Computed values

Sn2SeTe (P4/mmm) was studied in DFT-LDA, where its length of lattice vector a equals 4.288 Å, its c lattice constant equals 6.045 Å, its mass density equals 6.633 g/cm3, its average nearest-neighbor distance ⟨d$_{NN}$⟩ equals 3.022 Å and its mean nearest-neighbour (NN) distance of tin for a coordination number of 6 equals 3.029 Å.
Within PBE+D3(BJ), Ga$_{2}$In$_{2}$SSe$_{3}$ (#156) is found to have a length of lattice vector a of 3.853 Å and a c lattice constant of 16.23 Å.
Within DFT-LDA, the $\mathrm{O_{N}}$ defect (site 3 of 4) in Zr$_{2}$Hf$_{5}$N$_{7}$ (#71) (dopant: O, 14.3%) is found to have a length of lattice vector a of 3.163 Å, a b-axis lattice constant of 4.478 Å, a c lattice constant of 22.24 Å, a ⟨d$_{NN}$⟩ (dopant site, 6-fold coordination) of 2.274 Å and a volumetric strain based on volume per atom of -0.120 %.
The $\mathrm{Zn_{Ga}}$ defect (site 2 of 3) in Al$_{2}$Ga$_{3}$Sb$_{5}$ (#8) (1/9 substitution) was studied in DFT (PBEsol), where its length of lattice vector a equals 7.510 Å, its b-axis lattice constant equals 4.339 Å, its c lattice constant equals 17.83 Å, its ⟨d$_{NN}$⟩ (dopant site, 4-fold coordination) equals 2.609 Å and its volumetric strain based on volume per atom equals -0.457 %.
TiSnBa$_{2}$O$_{6}$ (#38) was studied in DFT (PBEsol), where its length of lattice vector a equals 8.036 Å, its b-axis lattice constant equals 5.768 Å and its c lattice constant equals 5.792 Å.
Within DFT (PBE), B substituting for Si (4-fold site) in gamma-Si3N4 (Fd-3m) (1 in 12) is found to have a length of lattice vector a of 7.725 Å, a ⟨d$_{NN}$⟩ (dopant site, 4-fold coordination) of 1.688 Å and a volumetric strain based on volume per atom of -2.408 %.
Within DFT (PBE), the $\mathrm{B_{C}}$ defect (next to 3 Hf and 3 Ti) in TiHf$_{2}$C$_{3}$ (#164) (1/12 substitution) is found to have a length of lattice vector a of 3.237 Å, a c lattice constant of 7.873 Å, a ⟨d$_{NN}$⟩ (dopant site, 6-fold coordination) of 2.309 Å and a volumetric strain based on volume per atom of 0.851 %.
The $\mathrm{Si_{P}}$ defect in In$_{4}$AsP$_{3}$ (#215) (1/12 substitution) was studied in DFT (PBE), where its length of lattice vector a equals 6.010 Å, its ⟨d$_{NN}$⟩ (dopant site, 4-fold coordination) equals 2.582 Å and its volumetric strain based on volume per atom equals 0.427 %.
The $\mathrm{Te_{I}}$ defect (site 2 of 2) in Ru$_{2}$Br$_{3}$I$_{3}$ (#38) (dopant: Te, 8.33%) was studied in PBE+D3(BJ), where its length of lattice vector a equals 6.000 Å, its b-axis lattice constant equals 11.46 Å, its c lattice constant equals 6.640 Å, its ⟨d$_{NN}$⟩ (dopant site, 2-fold coordination) equals 2.525 Å and its volumetric strain based on volume per atom equals -0.577 %.
Within PBE+D3(BJ), the $\mathrm{Fe_{W}}$ defect in WS$_{2}$ (#194) (1/8 substitution) is found to have a length of lattice vector a of 3.154 Å, a c lattice constant of 12.07 Å, a ⟨d$_{NN}$⟩ (dopant site, 6-fold coordination) of 2.332 Å and a volumetric strain based on volume per atom of -0.523 %.
The $\mathrm{S_{As}}$ defect in wurtzite BAs (1/18 substitution) was studied in DFT (PBE), where its length of lattice vector a equals 3.389 Å, its c lattice constant equals 5.563 Å, its ⟨d$_{NN}$⟩ (dopant site, 4-fold coordination) equals 2.026 Å and its volumetric strain based on volume per atom equals -0.789 %.
Within DFT (PBEsol), AlGa$_{4}$InN$_{6}$ (#156) is found to have a length of lattice vector a of 3.222 Å and a c lattice constant of 15.83 Å.
Within PBE+D3(BJ), the $\mathrm{Br_{Se}}$ defect in MoNbS$_{3}$Se (#156) (1/4 substitution) is found to have a length of lattice vector a of 3.250 Å, a c lattice constant of 12.21 Å, a ⟨d$_{NN}$⟩ (dopant site, 3-fold coordination) of 2.646 Å and a volumetric strain based on volume per atom of 0.419 %.
Within DFT (PBEsol), Ga substituting for Ge (site 1 of 2) in GeSe2 (Fdd2) (1 in 12) is found to have a length of lattice vector a of 11.43 Å, a b-axis lattice constant of 23.42 Å, a c lattice constant of 8.253 Å, a ⟨d$_{NN}$⟩ (dopant site, 4-fold coordination) of 2.429 Å and a volumetric strain based on volume per atom of 6.434 %.
The $\mathrm{Pd_{Cu}}$ defect (site 1 of 3) in Cu$_{5}$Co (#164) (dopant: Pd, 20%) was studied in DFT (PBEsol), where its length of lattice vector a equals 2.572 Å, its c lattice constant equals 12.41 Å, its ⟨d$_{NN}$⟩ (dopant site, 12-fold coordination) equals 2.599 Å and its volumetric strain based on volume per atom equals 6.654 %.
Within DFT (PBEsol), the $\mathrm{N_{O}}$ defect (site 2 of 4) in Zn$_{3}$CdO$_{4}$ (#156) (1/16 substitution) is found to have a length of lattice vector a of 3.288 Å, a c lattice constant of 10.96 Å, a ⟨d$_{NN}$⟩ (dopant site, 4-fold coordination) of 1.945 Å and a volumetric strain based on volume per atom of -0.223 %.
Within DFT (PBE), Ti$_{2}$SrBaO$_{6}$ (#99) is found to have a length of lattice vector a of 3.957 Å and a c lattice constant of 8.176 Å.
The $\mathrm{Al_{In}}$ defect (next to 3 As and 1 Sb) in GaIn$_{2}$AsSb$_{2}$ (#156) (1/8 substitution) was studied in DFT (PBE), where its length of lattice vector a equals 4.461 Å, its c lattice constant equals 10.95 Å, its ⟨d$_{NN}$⟩ (dopant site, 4-fold coordination) equals 2.611 Å and its volumetric strain based on volume per atom equals -1.834 %.
CuO (P42/mmc) was studied in DFT (PBE), where its length of lattice vector a equals 2.949 Å and its c lattice constant equals 5.151 Å.
HfTiSi4 (Amm2) was studied in DFT (PBE), where its length of lattice vector a equals 3.617 Å, its b-axis lattice constant equals 3.612 Å and its c lattice constant equals 14.13 Å.
ZnMgSi$_{2}$N$_{4}$ (#7) was studied in DFT (PBEsol), where its length of lattice vector a equals 5.013 Å, its b-axis lattice constant equals 5.254 Å and its c lattice constant equals 8.082 Å.
Within DFT (PBEsol), AlGaPSb (#156) is found to have a length of lattice vector a of 4.087 Å and a c lattice constant of 6.778 Å.
The $\mathrm{As_{S}}$ defect (site 3 of 3) in MoTaS$_{3}$Se (#156) (dopant: As, 16.7%) was studied in rev-vdW-DF2, where its length of lattice vector a equals 3.237 Å, its c lattice constant equals 12.79 Å, its ⟨d$_{NN}$⟩ (dopant site, 3-fold coordination) equals 2.803 Å and its volumetric strain based on volume per atom equals 0.478 %.
Substitutional sulfur on the nitrogen site (site 4 of 6) in In4GaAlN6 (P3m1) (1 in 18) was studied in DFT (PBEsol), where its length of lattice vector a equals 3.428 Å, its c lattice constant equals 16.96 Å, its ⟨d$_{NN}$⟩ (dopant site, 4-fold coordination) equals 2.418 Å and its volumetric strain based on volume per atom equals 3.195 %.
Within DFT (PBEsol), the $\mathrm{Al_{Ga}}$ defect in GaBAs$_{2}$ (#160) (1/7 substitution) is found to have a length of lattice vector a of 3.681 Å, a c lattice constant of 18.43 Å and a volumetric strain based on volume per atom of 0.220 %.
AlBN$_{2}$ (#8) was studied in PBE+D3(BJ), where its length of lattice vector a equals 9.361 Å, its b-axis lattice constant equals 2.809 Å and its c lattice constant equals 8.103 Å.
In experiments on CoGe (P213), a = 4.64 Å (295 K, powder X-ray diffraction). Within DFT (PBEsol), cubic CoGe is found to have a length of lattice vector a of 4.575 Å.
Within DFT (PBEsol), the $\mathrm{P_{Ge}}$ defect (site 3 of 3) in Ge$_{3}$Si (#25) (in-plane biaxial strain of -3%, (100) orientation (pseudocubic {110}), 1-in-48 substitution) is found to have a length of lattice vector a of 3.858 Å, a b-axis lattice constant of 4.036 Å, a c lattice constant of 5.441 Å, a ⟨d$_{NN}$⟩ (dopant site, 4-fold coordination) of 2.356 Å and a volumetric strain based on volume per atom of 0.018 %.
Within DFT (PBE), the $\mathrm{Ta_{W}}$ defect in tetragonal WO$_{3}$ (#129) (dopant: Ta, 25%) is found to have a length of lattice vector a of 5.426 Å, a c lattice constant of 3.956 Å, a ⟨d$_{NN}$⟩ (dopant site, 5-fold coordination) of 1.950 Å and a volumetric strain based on volume per atom of 1.533 %.
FeRhGe (P-62m) was studied in DFT (PBEsol), where its length of lattice vector a equals 6.441 Å, its c lattice constant equals 3.460 Å, its mass density equals 9.272 g/cm3, its average nearest-neighbor distance ⟨d$_{NN}$⟩ equals 2.463 Å and its mean nearest-neighbour (NN) distance of germanium for a coordination number of 9 equals 2.524 Å.
HfSeS (#156) was studied in PBE+D3(BJ), where its length of lattice vector a equals 3.665 Å, its c lattice constant equals 11.96 Å, its mass density equals 6.911 g/cm3, its average nearest-neighbor distance ⟨d$_{NN}$⟩ equals 2.584 Å and its average layer-to-layer distance equals 5.980 Å.
The $\mathrm{Ge_{Si}}$ defect (site 1 of 2) in PdPtSi$_{2}$ (#11) (dopant: Ge, 25%) was studied in r2SCAN meta-GGA, where its length of lattice vector a equals 5.638 Å, its b-axis lattice constant equals 3.584 Å, its c lattice constant equals 6.057 Å, its ⟨d$_{NN}$⟩ (dopant site, 8-fold coordination) equals 2.661 Å and its volumetric strain based on volume per atom equals 2.297 %.